First-principles data

| compound | symmetry | functional | volume [Å³ per atom] | experiment |
|---|---|---|---|---|
| HfSnS2Se2 | P2/m | r2SCAN+rVV10 | 24.4 | - |
| L21 AuAgZn₂ | - | PET-OMAD-S (machine-learned potential) | 15.2 | volume = 15.60 Å³/atom (diffraction) |
| PdCo₂ | P6₃/mmc, No. 194 | PBE | 12.8 | - |
| CdZnSeTe | P3m1, No. 156 | PBEsol | 27.9 | - |
| monoclinic InGaO₃ | - | PBEsol | 12.4 | InGaO3 (P63/mmc): volume = 11.42 Å³/atom (diffraction) |
| CoPdNi | P3m1 | MACE-MPA-0 (machine-learned potential) | 12.7 | - |
| L10 PtPd | P4/mmm, No. 123 | PBEsol | 14.7 | - |
| SnGe₂Si₇ | P1, No. 1 | PBE | 22.4 | - |
| Al₅PAs₃Sb | R3m, No. 160 | PBEsol | 23.5 | - |
| SiC3 | Cm | Tersoff (force field) | 8.9 | - |
| Mg₃CdHg₂Zn₂Te₈ | C2, No. 5 | PET-OMat-S+D3(BJ) (machine-learned potential) | 32.4 | - |
| Mg₂Sc₂InGaC₄ | I4̄2m, No. 121 | rSCAN | 15.3 | - |
| MgSnN2 | P3m1 | PBE+D3 | 14.6 | - |
| MnSb₄ | P1̄, No. 2 | PBEsol | 25.9 | - |
| MgHgI₄ | P2₁/m, No. 11 | PBE+D3(BJ) | 39.8 | - |
| β-Si₃N₄ | - | PBEsol | 10.5 | volume = 10.40 Å³/atom (295 K, diffraction) |
| fluorite-type CoSi₂ | Fm3̄m, No. 225 | SevenNet-l3i5 (machine-learned potential) | 12.9 | volume = 12.87 Å³/atom (diffraction) |
| Cu3AgBr4 | P-43m | r2SCAN+D4 | 24.0 | - |
| BiInSe₃ | C2/m, No. 12 | PET-OMat-S+D3(BJ) (machine-learned potential) | 26.6 | - |
| In2TeS | P3m1 | LDA | 28.8 | - |
| K3Pb | Pm-3m | PBE | 47.3 | - |
| Al5PSb4 | Imm2 | PET-OMat-S (machine-learned potential) | 28.0 | - |
| SnGeSi14 | Cm | GFN1-xTB (tight binding) | 22.6 | - |
| MgZnBiSbN₄ | I4̄m2, No. 119 | revPBE | 13.2 | - |